First-principles data

DFT (r2SCAN) run on K3AgTe2 in Ibam finished: theoretical band-gap energy = 2.25 eV
hybrid DFT (HSE06) run on CuFeRh₄O₈ in No. 216 finished: theoretical band-gap energy = 1.53 eV
GW (G0W0@r2SCAN) run on Li₅MgAl₃TiF₂₀ in No. 35 finished: theoretical band-gap energy = 9.55 eV
hybrid DFT (HSE06) run on cubic strontium titanate finished: theoretical band-gap energy = 3.34 eV [expt.: band gap 3.2 eV (298 K)]
r2SCAN+rVV10 run on SnGeO in No. 186 finished: theoretical band-gap energy = 0.00 eV
DFT (r2SCAN) run on SrCaMoO₅ in No. 14 finished: theoretical band-gap energy = 3.00 eV
hybrid DFT (HSE06) run on PrVO4 in I41/amd (remark: 4f levels left out) finished: theoretical band-gap energy = 4.62 eV [expt.: band gap 3.06 eV (optical absorption)]
hybrid DFT (HSE06) run on strontium fluoride in No. 129 finished: theoretical band-gap energy = 8.72 eV
r2SCAN+U run on Cu₂FeF₆ in No. 14 finished: theoretical band-gap energy = 0.50 eV
DFT (r2SCAN) run on Cu₂ZrRuO₆ in No. 1 finished: theoretical band-gap energy = 0.50 eV
hybrid DFT (HSE06) run on SrReO3 in Pnma finished: theoretical band-gap energy = 2.54 eV
r2SCAN+rVV10 run on BiCuTiO₄ in No. 29 finished: theoretical band-gap energy = 1.25 eV
hybrid DFT (HSE06) run on Cs₂ErInBr₄Cl₂ in No. 14 (remark: 4f levels left out) finished: theoretical band-gap energy = 4.05 eV
PBE0 run on HfB2O5 in P21/c finished: theoretical band-gap energy = 7.06 eV
hybrid DFT (HSE06) run on BeWN₂ in No. 58 finished: theoretical band-gap energy = 1.88 eV
hybrid DFT (HSE06) run on iron orthosilicate in No. 122 finished: theoretical band-gap energy = 2.85 eV
DFT (r2SCAN) run on SrMg₂O₃ in No. 59 finished: theoretical band-gap energy = 4.11 eV
hybrid DFT (HSE06) run on Li₈TeCl₆ in No. 225 finished: theoretical band-gap energy = 2.22 eV
r2SCAN+rVV10 run on Mn₃ZrS₅ in No. 12 finished: theoretical band-gap energy = 1.03 eV
r2SCAN+U run on TiTaO₃ in No. 189 finished: theoretical band-gap energy = 1.06 eV
r2SCAN+rVV10 run on In₂V₂Te₅ in No. 194 finished: theoretical band-gap energy = 0.46 eV
DFT (r2SCAN) run on ScAl₂N₃ in No. 194 finished: theoretical band-gap energy = 1.56 eV
DFT (r2SCAN) run on Pa₃Si in No. 223 finished: theoretical band-gap energy = 0.00 eV
r2SCAN+rVV10 run on MoH₂F₈ in No. 5 finished: theoretical band-gap energy = 3.90 eV
DD-r2SCANH with spin-orbit coupling run on MgHgTe2 in I-42d finished: theoretical band-gap energy = 1.64 eV
r2SCAN+rVV10 run on WAs2 in C2/m finished: theoretical band-gap energy = 0.00 eV
hybrid DFT (HSE06) run on Li2NiSc2O5 in R3m finished: theoretical band-gap energy = 3.88 eV
r2SCAN+U run on Cu₂CdMnIn₂O₆ in No. 6 finished: theoretical band-gap energy = 0.44 eV
r2SCAN+rVV10 run on Y2VTe5 in Cmcm finished: theoretical band-gap energy = 0.00 eV
hybrid DFT (HSE06) run on Na₂CuP in No. 63 finished: theoretical band-gap energy = 1.31 eV
r2SCAN+U run on CoFe₃V₂O₁₀ in No. 1 finished: theoretical band-gap energy = 1.06 eV
hybrid DFT (HSE06) run on HgW₆O₁₈ in No. 26 finished: theoretical band-gap energy = 0.74 eV